First-principles data

formula & symmetry & case & functional & remark & result & observed \\
\hline
BaOsO$_3$ & Pm-3m & at 8 GPa & hybrid DFT (HSE06) & without LO-TO splitting & highest zone-center phonon 643 cm-1 & - \\
K$_2$PtS$_2$ & Cmc2$_1$ & - & DFT-PBEsol & - & volume 24 Å³/atom & K2PtS2 (Immm): volume = 23.82 Å³/atom (diffraction) \\
AgMn$_2$InTe$_4$ & I-42m & (001)-plane biaxial strain: +1.5% & DFT-PBEsol & without LO-TO splitting & highest zone-center phonon 200 cm-1 & - \\
V2Ag5Au3 & Amm2 & - & BEEF-vdW & doubtful: the cell and its end members may not have kept one structure & energy of mixing from VAu4 and VAg4 in the I4/mmm structure -16.83 meV/atom & - \\